Computed values

Compound  Space group  Case  experiment  Functional  Remark  Maximum zone-center phonon frequency (no LO-TO splitting) [cm-1]
antifluorite Mg₂Pb  -  -  -  PET-OMat-S (machine-learned potential)  without LO-TO splitting  194
MoCu₃Se₄  P4̄3m  -  -  GGA-PBEsol  without LO-TO splitting  288
Au2PdIn  I4/mmm  -  -  GGA-PBEsol  without LO-TO splitting  152
C₂H₂N₆O₄  P2₁/c  at 3 GPa  -  rVV10  without LO-TO splitting  3120
Cd3ZnSTe3  R3m  -  -  Stillinger-Weber (force field)  without LO-TO splitting  341
trigonal Te  P3₂21  -  highest zone-centre phonon 140 cm⁻¹ (trigonal, 300 K, Raman scattering)  GGA-PBEsol  without LO-TO splitting  126
C₄H₆N₂S₂Pb  Pmmn  -  -  rVV10  without LO-TO splitting  3127
HfTi₅C₄  P3m1  -  -  GFN1-xTB (tight binding)  without LO-TO splitting  523
Sr₅N₂Se₂  C2/m  -  -  GGA-PBEsol  without LO-TO splitting  365
Cs₃RbNa₂BiAs  P3m1  -  -  MACE-MPA-0 (machine-learned potential)  without LO-TO splitting  130
Cd5Hg2Te7  R3m  -  -  MACE-MPA-0 (machine-learned potential)  without LO-TO splitting  149
Nb₄Al₂BC  P312  -  -  MACE-MPA-0 (machine-learned potential)  without LO-TO splitting  606
TiMoCN  R3m  -  -  PET-MAD-S 1.6 (machine-learned potential)  without LO-TO splitting  653
KBiSeTe  R3m  -  -  PET-MAD-S 1.6 (machine-learned potential)  without LO-TO splitting  143
BaLa₂Cu  R3̄m  -  -  GGA-PBEsol  without LO-TO splitting  140
CSe₂  P4₂/mnm  -  -  r²SCAN+rVV10  without LO-TO splitting  1299
YInS₂  R3̄m  -  -  PET-MAD-S 1.6 (machine-learned potential)  without LO-TO splitting  267
Hg₆S₅Te  R3  -  -  Stillinger-Weber (force field)  without LO-TO splitting  345
Ta₆NbMo₅  Immm  -  -  GGA-PBEsol  without LO-TO splitting  234
Ni₂CuSn  Fm3̄m  -  -  r²SCAN  without LO-TO splitting  228
NaAuS  P6₃/mmc  -  -  LDA  without LO-TO splitting  180
YIn₂BiTe₄  P2/m  -  -  GGA-PBEsol  without LO-TO splitting  160
MgZr₄Co₅  P4/mmm  -  -  SevenNet-0 (machine-learned potential)  without LO-TO splitting  291
Al₇P₅Sb₂  R3m  -  -  GFN1-xTB (tight binding)  without LO-TO splitting  457
MgPt5Sn  P4/mmm  -  -  GGA-PBEsol  without LO-TO splitting  285
NbMoCo3Al3  Pmm2  -  -  SevenNet-0 (machine-learned potential)  without LO-TO splitting  369
A15 V₃Ge  Pm3̄n  -  -  r²SCAN  without LO-TO splitting  279
Ir₅Sn₂  P4/mmm  -  -  r²SCAN  without LO-TO splitting  210
C₁₈H₈N₄O₂  C2/m  at 1 GPa  -  MACE-MPA-0+D3(BJ) (machine-learned potential)  doubtful: it relaxed to a cell whose proportions differ from the given one's by over 8%; without LO-TO splitting  3251
Hf3Fe4Sn  R-3m  -  -  MACE-MPA-0 (machine-learned potential)  without LO-TO splitting  224
Hf₂TaB₆  P6/mmm  -  -  GGA-PBEsol  without LO-TO splitting  837
InAl₃N₂P₂  P3m1  -  -  PET-MAD-S 1.6 (machine-learned potential)  without LO-TO splitting  708